{"compound": "MoCo2Rh", "space_group": "Cmcm", "method": "r²SCAN+SOC", "orbital moments (spins along a, Rh) [μB]": 0.007, "orbital moments (spins along c, Mo) [μB]": 0.001}
{"compound": "Fe0.5Rh1.5O3", "space_group": "R-3c", "system": "random alloy", "method": "r²SCAN+U", "net spin moment [μB/atom]": 0.00}
{"compound": "In3AlN4", "space_group": "Cm", "system": "In self-interstitial, chemical potential limit: equilibrium with host decomposition phases", "method": "r²SCAN with HSE06 band edges", "remark": "further charges may be stable", "formation energy with Fermi level in mid gap [eV]": 2.02}
{"compound": "MoRh6Ir2", "space_group": "C2/m", "method": "DFT-r2SCAN", "quadrupole coupling size (Ir) [MHz]": 47.0, "highest NQR line (Ir) [MHz]": 24.2}
{"compound": "Ta12MoO33", "space_group": "C2", "method": "DFT-r2SCAN", "electron Frohlich coupling": 2.49, "electron polaron binding [meV]": 188}
{"compound": "marcasite-type RuTe2", "method": "GW (G₀W₀@r²SCAN)", "computed least direct gap [eV]": 1.43, "quasiparticle weight at valence top": 0.78, "quasiparticle weight at conduction bottom": 0.74, "computed band gap with spin-orbit coupling [eV]": 0.75, "computed least direct gap with spin-orbit coupling [eV]": 1.48, "expt.": "RuTe2 (Pa-3): band gap = 0.39 eV (single crystal, optical absorption)"}
{"compound": "Cs5N2I4", "space_group": "P2/m", "method": "r²SCAN+rVV10 shifted to the HSE06 gap", "refractive index at 589 nm (at 32° from a)": 1.89, "refractive index at 589 nm (at 30° from c)": 1.90}
{"compound": "BaAl2(P2O7)2", "space_group": "P-1", "system": "Ti on Al's site, in the growth that favours it most", "method": "r²SCAN with HSE06 band edges", "formation energy with Fermi level in mid gap [eV]": 0.52}
{"compound": "Cu2IrO6", "space_group": "Pnnm", "method": "DFT-r2SCAN", "field gradient Vzz (Ir) [×10²¹ V/m²]": -14.3, "field gradient's asymmetry (Ir)": 0.19}
{"compound": "SrSn3Se4", "space_group": "Pm", "method": "r²SCAN+rVV10", "rms displacement along one axis at 0 K (Sr) [Å]": 0.046, "rms displacement along one axis at 0 K (Sn) [Å]": 0.047, "rms displacement along one axis at 0 K (Se) [Å]": 0.046}
{"compound": "NaSr2CeF8", "space_group": "I-4m2", "method": "DFT-HSE06", "sizes of the largest moments within atomic spheres (Ce) [μB]": 0.95}
{"compound": "LaAsSe", "space_group": "I4/mmm", "method": "r²SCAN+rVV10", "daylight through a 10 nm film [%]": 66}
{"compound": "CCTO (CaCu3Ti4O12)", "system": "at 300 kelvin", "method": "DFT-r2SCAN", "frequency below which heat is carried in 100 nm grains (50%) [cm-1]": 124, "frequency below which heat is carried in 100 nm grains (90%) [cm-1]": 300}
{"compound": "Pt2CuAu", "space_group": "C2/m", "method": "DFT-r2SCAN", "field gradient Vzz (Pt) [×10²¹ V/m²]": -4.10, "field gradient's asymmetry (Pt)": 0.11}
{"compound": "Sr3Ga3SbSi2O14", "space_group": "P321", "system": "Ge-for-Sb substitution, defect formation energy minimized over growth conditions", "method": "r²SCAN with HSE06 band edges", "remark": "further charges may be stable", "formation energy with Fermi level in mid gap [eV]": 0.04}
{"compound": "BiSF", "space_group": "Pnma", "method": "r²SCAN+rVV10 and r²SCAN", "electron polaron mass [m_e]": 0.76}
{"compound": "CuFeCr4Se4S4", "space_group": "F-43m", "method": "DFT-r2SCAN", "Curie temperature [K]": 162, "Curie Weiss temperature [K]": -276, "magnon bandwidth [meV]": 64, "spin wave stiffness [meV Å²]": 122, "exchange stiffness [pJ/m]": 1.3, "expt.": "Cu0.5Fe0.5Cr2S2Se2 (alloy, spinel, Fd-3m): Curie temperature = 290 K (polycrystal, measured at 5 kOe)"}
{"compound": "MgHfZr2", "space_group": "R-3m", "method": "DFT-r2SCAN", "electrons outside the atoms per formula unit": 0.03}
{"compound": "In0.5Al0.5P/Ge on Ge(110)", "method": "HSE06+SOC", "remark": "this method failed a lab check: barrier for electrons", "electron barrier from the first layer into the second [eV]": -0.189}
{"compound": "O-La glass (40 at.% La, balance O)", "system": "Ni interstitial, site average", "method": "DFT-r2SCAN", "remark": "the same calculation in HSE06 failed its lab check; a learned potential made the glass", "transition level above valence band (+4/+3) [eV]": 0.08, "transition level above valence band (+3/+2) [eV]": 0.62, "transition level above valence band (+2/+1) [eV]": 1.74, "transition level above valence band (+1/0) [eV]": 2.37, "transition level above valence band (+4/+2) [eV]": 0.35}
{"compound": "rhombohedral TlBiS2(01-12) with a rhombohedral NaInS2(10-14) overlayer", "method": "r²SCAN+rVV10 with HSE06 band edges", "remark": "this method missed its lab check", "conduction offset (film less substrate) [eV]": 1.15}
{"compound": "V4Ru5Pd", "space_group": "P4/mmm", "method": "DFT-r2SCAN", "Curie temperature [K]": 109}
{"compound": "CaIrZn", "space_group": "Imma", "system": "Mössbauer hyperfine parameters of 193Ir", "method": "DFT-r2SCAN", "quadrupole splitting (Ir) [mm/s]": -4.91, "field gradient Vzz (Ir) [×10²¹ V/m²]": -31.8, "field gradient's asymmetry (Ir)": 0.03}
{"compound": "Mg2IrPt", "space_group": "P4/mmm", "method": "DFT-r2SCAN", "field gradient Vzz (Ir) [×10²¹ V/m²]": 4.99, "field gradient's asymmetry (Ir)": 0.00}
{"compound": "β-Zn2P2O7", "system": "Zn self-interstitial, defect formation energy minimized over growth conditions", "method": "r²SCAN with HSE06 band edges", "remark": "further charges may be stable", "formation energy with Fermi level at valence band top (charge +1) [eV]": 0.08}
{"compound": "amorphous Ta2O5", "system": "interstitial Ag, mean over sites", "method": "DFT-HSE06", "remark": "this method failed its lab check; a learned potential made the glass; only 2 of 6 sites gave a value", "effective correlation energy U (charge +1) [eV]": 3.71, "effective correlation energy U (charge 0) [eV]": -0.64}
{"compound": "Sm2MgGe2", "space_group": "P4/mbm", "method": "DFT-r2SCAN", "energy above hull [meV/atom]": 0.0}
{"compound": "Ni2IrPt", "space_group": "R-3m", "method": "DFT-r2SCAN", "field gradient Vzz (Ir) [×10²¹ V/m²]": 7.27, "field gradient's asymmetry (Ir)": 0.00}
{"compound": "Cu2MnGaSe4", "space_group": "I-4", "method": "r²SCAN+SOC", "magnetic anisotropy energy [meV per magnetic atom]": -0.15}
{"compound": "Fe0.87P0.13 glass", "method": "DFT-r2SCAN", "remark": "a learned potential made the glass", "Young's modulus [GPa]": 125.614}
{"compound": "Ag2NiGeS4", "space_group": "P1", "method": "DFT-r2SCAN", "mean electron effective mass [electron masses]": 3.90}
{"compound": "Ba4AsS2", "space_group": "Cmcm", "method": "r²SCAN+rVV10", "electrons per atom (filled shells, Ba 5p)": 6.0, "band centre from the valence band top (filled shells, Ba 5p) [eV]": -14.19, "electrons per atom (filled shells, As 4s)": 1.8, "band centre from the valence band top (filled shells, As 4s) [eV]": -9.71, "electrons per atom (filled shells, As 4p)": 4.9, "band centre from the valence band top (filled shells, As 4p) [eV]": -1.76}